SnRhIrHf [I-4m2, no. 119], Ta substituting for Hf (Ta_{Hf}), on 1 of 8 sublattice sites / PBEsol / energy of substitution: 1.38 eV
zinc telluride [P6_422, no. 181], Mg substituting for Zn (Mg_{Zn}), on 1 of 12 sublattice sites / r2SCAN / calculated largest energy gap near the Fermi level: 1.054 eV / calculated electronic gap between occupied and empty levels: 1.054 eV [experimental value: undoped ZnTe (F-43m): band gap 2.26 eV]
Ba3As2P [P-62m, no. 189], neutral P on the As site (P_{As}), relative to the pure elements, supercell of 36 atoms / optB88-vdW (remark: doubtful: it includes the strain energy of another functional's geometry) / formation enthalpy: 0.10 eV
La2Pd4ZnAl3 [C222] / SCAN+rVV10 / density of states N(E) averaged over approximately E_F ± 0.4 eV: 0.648 states/eV per atom